DFT results

crystal, symmetry, case, expt., method, remark, volume [Å3/atom]
ordered GaP0.5As0.5, "Pmc2_1, orthorhombic", -, -, r2SCAN, -, 21.5
YFe2GeSi, I4mm, -, -, r2SCAN, doubtful: it relaxed to a cell whose proportions differ from the given one's by over 8%, 16.1
Hf2InN, "P6_3/mmc, hexagonal", -, -, AM05, -, 16.3
Hf2ZrS6, "Cm, monoclinic", +2% uniaxial deformation along [100], -, vdW-DF, -, 23.4
IrCuZnSn, "I-4m2, tetragonal", -, -, LDA, -, 14.3
TaTiGe, I4/mmm, -, -, HSE06, -, 16.1
Zn5In2S8, "I-4m2, tetragonal", -, -, r2SCAN, -, 21.6
MgAuCu2, "I-4m2, tetragonal", -, -, r2SCAN, -, 14.4
Ge6SiC, R3m, +1% uniaxial strain along [0001], -, MACE-MPA-0 (machine-learned potential), -, 20.3
Mn3Al, "Fm-3m, cubic", -, -, HSE06, not the ground state; doubtful, 16.4
BaCu2As2, "P4/nmm, tetragonal", -, -, r2SCAN, -, 19.9
ZrAs2O6F2, P-3m1, -, -, r2SCAN+D3(BJ), -, 14.8
Sn3TeSe5, "R3, rhombohedral", -, -, rVV10, -, 28.0
CaMg2Cu2, "I4/mmm, tetragonal", -, -, MACE-MPA-0 (machine-learned potential), -, 21.0
LaYAgZn, "F-43m, cubic", -, -, PBEsol+SOC, -, 24.3
10H-SiC, "P3m1, trigonal", pressure: 4 GPa, SiC (P3m1) at ambient pressure: volume = 10.34 Å³/atom (diffraction), HSEsol, -, 10.0